InAlAsP (space group No. 160) | LDA (remark: without LO-TO splitting) | highest optical phonon frequency at Γ: 385 cm^-1
GeZrO4 (space group P21/m) | PBE | mean atomic volume: 12.0 A^3/atom [measured: GeZrO4 (I41/a): volume = 10.41 Å³/atom (diffraction)]
nickel metaphosphate (space group No. 162) | LDA (remark: not the ground state) | magnetic moment: 0.22 μB per atom
magnesium silicon nitride (space group No. 160) | PBEsol | calculated electronic band gap: 1.42 eV [measured: MgSiN2 (Pna21): band gap = 5.6 eV (X-ray emission and absorption)]
tetragonal molybdenum digermanide, (001) in-plane biaxial strain of -0.5% | PBE | DOS near EF (about ±0.2 eV): 0.260 states/eV per atom | average vF: 3.923 10⁵ m/s | elastic strain energy: 0.984 meV per atom | ⟨σ∥⟩ (tension positive): -1.893 GPa
BeHg3O4 (space group No. 121) | PET-OMat-S (machine-learned potential) | mean atomic volume: 14.6 A^3/atom
MnFe3 (space group C2/m) | PBE (remark: doubtful) | d_min(Fe–first shell): 2.485 Å | maximum first-shell bond length around iron: 2.539 Å
ordered In0.5Ga0.5Te (space group No. 140), (001) in-plane biaxial strain of +2.4% | PBE | lowest zone-center optical phonon frequency (negative if imaginary): -29.99 cm^-1
Hg2P3Cl (space group No. 15), +1.6% uniaxial deformation along [100] | PBEsol | cell length a: 7.983 Å | b-axis lattice constant: 8.741 Å | c: 7.553 Å | mass per unit volume: 6.749 g/cm³ | average nearest-neighbour interatomic distance: 2.418 Å | d_min(Hg–first shell): 2.460 Å [measured: Hg2P3Cl (C2/c): a = 7.834, b = 8.844 Å (crystal structure refinement, on the paper's own axes)]
W2SSe3 (space group P-3m1) | GFN1-xTB (tight binding) | effective mass of electrons: 0.74 m_e
ordered In2S1.5Se1.5 (space group No. 155) | PET-MAD-S 1.6 (machine-learned potential) | stiffness matrix element C44: 16.58 GPa | VRH Poisson's ratio: 0.364 | vL (polycrystal): 4.293 km s⁻¹ | isotropic aggregate VS: 1.986 km s⁻¹ | Debye temperature derived from elastic moduli: 230.9 K
CoCuSi2 (space group No. 31) | PBE | ΔHf: -0.21 eV/atom
PdSeS (space group P21/c), +1% biaxial strain in the (001) plane | rev-vdW-DF2 | mean atomic volume: 20.5 A^3/atom
beta-yttrium disilicate (space group No. 12), (100) in-plane biaxial strain of -2% | SevenNet-l3i5 (machine-learned potential) | mean atomic volume: 13.1 A^3/atom [measured: unstrained Y2Si2O7 (C2/m): volume = 12.92 Å³/atom (280 K, diffraction)]
NbSiC2 (space group No. 8) | rVV10 | DOS near EF (about ±0.4 eV): 0.263 states/eV per atom
sodium chromite (space group No. 12) | r²SCAN | hole effective mass (harmonic mean over directions): 2.538 m_e | maximum local spin moment: 2.841 μ_B
antifluorite lithium selenide | PET-MAD-S 1.6 (machine-learned potential) (remark: without LO-TO splitting) | highest optical phonon frequency at Γ: 337 cm^-1
carbon, atomically thin sheet, isotropic in-plane strain of -2.4% | PBE | elastic strain energy: 41.59 meV per atom | avg. in-plane σ2D (tension > 0): -11.13 N/m
Co2Pt2SiGe (space group No. 187) | r²SCAN | calculated electronic band gap: 0.00 eV
tungsten trisulfide (space group No. 221), (001) in-plane biaxial strain of +4.5% | PBEsol (remark: doubtful) | elastic strain energy: 66.74 meV per atom
HfTiO4 (space group Pmc21), +1.5% biaxial strain in the (100) plane, other dimensions held | r²SCAN+D3(BJ)-ATM | average ε∞: 3.431 | directionally averaged long-wavelength refractive index: 1.852 [measured: HfTiO4 (orthorhombic, Pbcn): refractive index = 2.08 (film, at 550 nm, as deposited, XPS Hf:Ti 0.48:0.52)]
Mn2FePtNi12 (space group No. 47) | PBEsol | ΔHf: -0.07 eV/atom
ordered In0.75Al0.25N (space group No. 12), -1% uniaxial deformation along [010] | PBE | cell length a: 10.73 Å | b-axis lattice constant: 3.188 Å | c: 5.632 Å | mass per unit volume: 7.478 g/cm³ | average nearest-neighbour interatomic distance: 2.205 Å | d_min(In–first shell): 2.270 Å
Ba5Ni5Sb (space group No. 187) | PBE | cell length a: 5.834 Å | c: 10.29 Å